Calculated properties

PBEsol predicts that full-Heusler Co₂FeIn has a net magnetic moment μ of 1.3 μB/atom.
HSE06 predicts that MnFe4Al3 [P4/mmm] (+2% uniaxial strain along [001]) (remark: doubtful: the cell isn't fully relaxed) has a net magnetic moment μ of 1.9 μB/atom.
HSE06 gives Nd₂ScNO₃ [I4mm] a net magnetic moment μ of 0.9 μB/atom.
PBEsol gives UCoGa [P6̄2m] (under biaxial strain of +0.8% in the (0001) plane) a net magnetic moment μ of 0.4 μB/atom. Measurements on unstrained UCoGa (P-62m) find a saturation moment per atom of 0.2167 μB (spontaneous magnetization).
EV93 predicts that W₃Co₃Pt₂ [Pmm2] has a net magnetic moment μ of 0.6 μB/atom.
PBEsol+U predicts that MgMnW₂O₈ [P2] (spin-parallel state) (remark: doubtful: the cell isn't fully relaxed) has a net magnetic moment μ of 0.4 μB/atom.
r²SCAN predicts that Zr2VN3 [Immm] (+0.5% uniaxial strain along [100]) has a net magnetic moment μ of 0.3 μB/atom.
r²SCAN predicts that MgHf₂Ni₉ [P4/mmm] (under biaxial strain of +1.6% in the (001) plane) has a net magnetic moment μ of 0.1 μB/atom.
LDA (VWN) predicts that CrNb₂CN₂ [P3̄m1] has a net magnetic moment μ of 0.4 μB/atom.
PBEsol+SOC gives Co₂PtNi₃ [P3m1] (under biaxial strain of -1.2% in the (0001) plane) a net magnetic moment μ of 0.9 μB/atom.
r²SCAN gives Sc4RuCo [P4/mmm] (+1.5% biaxial strain in the (001) plane) a net magnetic moment μ of 0.2 μB/atom.
HISS predicts that MnCo₂Ge [Fm3̄m] has a net magnetic moment μ of 2.0 μB/atom. Experimentally, it has a saturation moment per atom of 1.278 μB (saturation magnetisation).
HSE12s predicts that Cs₂MnCl₅Br [I4mm] (spiral magnetic structure, 120° turn angle) has a net magnetic moment μ of 0.0 μB/atom.
r²SCAN predicts that CoNiCu₃ [Cm] has a net magnetic moment μ of 0.5 μB/atom.
r2SCAN+rVV10 gives YCo₅ [P6/mmm] (remark: doubtful: the cells may be in different spin or electronic states, so their differences needn't come from the stated change) a net magnetic moment μ of 1.3 μB/atom. When YCo5 (P6/mmm) is measured, the saturation moment per atom is 1.402 μB (CaCu5 type hexagonal, single crystal, 4 K, SQUID magnetometry).
r2SCAN+rVV10 predicts that Pd₃Ni₃Cd₂ [Pmmm] has a net magnetic moment μ of 0.3 μB/atom.
mTASK predicts that Cu₃Fe₂Co [Pm] (under an applied pressure of 6 GPa) has a net magnetic moment μ of 1.3 μB/atom.
r²SCAN predicts that MnV₂S₂Se₂ [C2/m] (UUD spin structure) has a net magnetic moment μ of 0.4 μB/atom.
LDA predicts that TiIn₂AlO₆ [R3] ((0001)-plane biaxial strain: +2%, cell clamped out of plane) has a net magnetic moment μ of 0.1 μB/atom.
HSE06 predicts that FeBi2PbO6 [R3] has a net magnetic moment μ of 0.2 μB/atom.
HSE06 gives CrPt₅ [Pm] (remark: doubtful: this method may have relaxed the cell to another structure than the given one) a net magnetic moment μ of 0.0 μB/atom.
PBEsol predicts that CeSF [P4/nmm] ((001)-plane biaxial strain: +1.5%, cell clamped out of plane) has a net magnetic moment μ of 0.3 μB/atom.
HSE06+D3(BJ) gives orthorhombic CuGeO₃ [Pmma] (applied [001]–[100] shear of +1.5%) a net magnetic moment μ of 0.2 μB/atom.
PBEsol predicts that Ba2YFe3O8 [P4/mmm] (-2.25% biaxial strain in the (100) plane, other dimensions held) has a net magnetic moment μ of 0.7 μB/atom.